## trigonal NbW3S7Se [P3m1], neutral antisite Se on the S sublattice (Se_S) (site 2 of 7), 36-atom simulation cell
PBE results
density of electronic states g(E) within roughly 0.4 eV on either side of the Fermi level: 0.192 states/eV per atom

## cubic LiCa2Tl [Fm-3m], Ge at the Tl position (Ge_Tl), 1 of 8 replaced
r2SCAN results
density of electronic states g(E) within roughly 0.4 eV on either side of the Fermi level: 0.412 states/eV per atom

## trigonal CuGaSSe [P3m1], As at the S position (As_S), As doping level: 25%
PBE+D3(BJ) results
density of electronic states g(E) within roughly 0.4 eV on either side of the Fermi level: 0.193 states/eV per atom

## R8 germanium, substitutional Sn dopant (Sn_Ge) (site 1 of 2), Sn doping level: 3.12%
PBEsol results
density of electronic states g(E) within roughly 0.4 eV on either side of the Fermi level: 0.163 states/eV per atom

## tetragonal Ca3Hf3Sn2C2 [P-4m2]
r2SCAN results
remark: doubtful: the average over energy may be far from the value at the Fermi level itself, and can even change the other way
density of electronic states g(E) within roughly 0.4 eV on either side of the Fermi level: 0.454 states/eV per atom

## C15 TiCo2 [Fd-3m], neutral Co-on-Ti antisite, 24-atom cell
PBEsol results
density of electronic states g(E) within roughly 0.4 eV on either side of the Fermi level: 1.368 states/eV per atom
spin polarization around the Fermi energy: -30.57 %
net μ_spin per cell: 11.92 μ_B
maximum local spin moment: 1.380 μ_B

## CdSn3O4, Al substituting for Sn (site 1 of 2) in a sheet, 16.7% Al
PBEsol results
remark: doubtful: the average over energy may be far from the value at the Fermi level itself, and can even change the other way
density of electronic states g(E) within roughly 0.4 eV on either side of the Fermi level: 0.175 states/eV per atom

## Si7C [P-1], N substituting for C, 1 in 4
PBEsol results
remark: doubtful: it relaxed to a cell whose proportions differ from the given one's by over 8%
density of electronic states g(E) within roughly 0.4 eV on either side of the Fermi level: 0.141 states/eV per atom

## trigonal WSiC2 [P3m1], Ga at the Si position (Ga_Si) (site 2 of 3), 1 of 12 replaced
PBE results
density of electronic states g(E) within roughly 0.4 eV on either side of the Fermi level: 0.350 states/eV per atom

## trigonal HfNbN2 [P-3m1], neutral N vacancy (V_N) (next to 6 Hf), 32-atom simulation cell
vdW-DF2 results
density of electronic states g(E) within roughly 0.4 eV on either side of the Fermi level: 0.297 states/eV per atom

## Pd [Fm-3m], Ag substituting for Pd, 12.5% Ag
SCAN results
remark: doubtful
density of electronic states g(E) within roughly 0.4 eV on either side of the Fermi level: 1.240 states/eV per atom

## hexagonal Fe3Sn [P6_3/mmc], Pb at the Sn position (Pb_Sn), Pb doping level: 25%
LDA results
density of electronic states g(E) within roughly 0.4 eV on either side of the Fermi level: 0.804 states/eV per atom
spin polarization around the Fermi energy: -20.90 %
net μ_spin per cell: 26.54 μ_B
maximum local spin moment: 2.251 μ_B

## triclinic Sn2S2SeTe [P1], Br at the S position (Br_S) (site 4 of 4), 1 of 8 replaced
r2SCAN results
density of electronic states g(E) within roughly 0.4 eV on either side of the Fermi level: 0.222 states/eV per atom

## Sc [Fm-3m], Hf substituting for Sc, 1 in 27
r2SCAN+SOC results
density of electronic states g(E) within roughly 0.4 eV on either side of the Fermi level: 1.718 states/eV per atom

## orthorhombic chrome carbide
PBE results
density of electronic states g(E) within roughly 0.4 eV on either side of the Fermi level: 0.712 states/eV per atom

## rhombohedral Ca2Mg3Si [R-3m], Sb at the Si position (Sb_Si), 1 of 4 replaced
revPBE results
density of electronic states g(E) within roughly 0.4 eV on either side of the Fermi level: 0.610 states/eV per atom

## rhombohedral Ga4AlAs2Sb3 [R3m]
PBEsol results
density of electronic states g(E) within roughly 0.4 eV on either side of the Fermi level: 0.042 states/eV per atom

## L12 PdAu3 [Pm-3m], neutral B interstitial, 32-atom cell
PBE results
density of electronic states g(E) within roughly 0.4 eV on either side of the Fermi level: 0.315 states/eV per atom

## tetragonal gallium bismuthide [P4/nmm], Cd at the Ga position (Cd_Ga), Cd doping level: 25%
LDA results
density of electronic states g(E) within roughly 0.4 eV on either side of the Fermi level: 0.471 states/eV per atom

## orthorhombic In2CdSnO4 [Pmm2], neutral antisite Sn on the Cd sublattice (Sn_Cd), 32-atom simulation cell
PBEsol results
density of electronic states g(E) within roughly 0.4 eV on either side of the Fermi level: 0.208 states/eV per atom

## Re7B3 [P63mc]
RPBE results
density of electronic states g(E) within roughly 0.4 eV on either side of the Fermi level: 0.514 states/eV per atom

## silicon-II
LDA results
density of electronic states g(E) within roughly 0.4 eV on either side of the Fermi level: 0.353 states/eV per atom

## HfZr2TiN4 [Pmm2]
PBE results
density of electronic states g(E) within roughly 0.4 eV on either side of the Fermi level: 0.375 states/eV per atom

## LaFeO3 [R-3c]
r2SCAN results
density of electronic states g(E) within roughly 0.4 eV on either side of the Fermi level: 0.333 states/eV per atom
spin polarization around the Fermi energy: -39.91 %
maximum local spin moment: 3.542 μ_B
measured: LaFeO3 (orthorhombic perovskite, Pnma): ordered moment = 4.6 μB (for Fe)

## trigonal HfZrTiN3 [P3m1], Nb at the Hf position (Nb_Hf), 1 of 4 replaced
PBEsol results
density of electronic states g(E) within roughly 0.4 eV on either side of the Fermi level: 0.353 states/eV per atom

## rhombohedral ordered Ge0.125Si0.875 [R3], Sb at the Ge position (Sb_Ge), 1 of 4 replaced
r2SCAN results
density of electronic states g(E) within roughly 0.4 eV on either side of the Fermi level: 0.152 states/eV per atom

## TiMoS4 [P-6m2]
LDA results
density of electronic states g(E) within roughly 0.4 eV on either side of the Fermi level: 0.236 states/eV per atom

## NbW2GeSi5 [Cm], neutral Ge-on-W antisite (next to 2 Ge and 8 Si), 27-atom cell
TPSS results
density of electronic states g(E) within roughly 0.4 eV on either side of the Fermi level: 0.254 states/eV per atom

## Au2PbP2 [Cmcm]
PBEsol results
density of electronic states g(E) within roughly 0.4 eV on either side of the Fermi level: 0.313 states/eV per atom

## trigonal NiCuAl3 [P-3m1]
SCAN results
density of electronic states g(E) within roughly 0.4 eV on either side of the Fermi level: 0.191 states/eV per atom

## CrB-type CaSi [Cmcm]
PBEsol results
density of electronic states g(E) within roughly 0.4 eV on either side of the Fermi level: 0.425 states/eV per atom

## trigonal In2GaAs2Sb [P3m1], neutral antisite As on the Ga sublattice (As_Ga), 24-atom simulation cell
PBEsol results
remark: doubtful
density of electronic states g(E) within roughly 0.4 eV on either side of the Fermi level: 0.127 states/eV per atom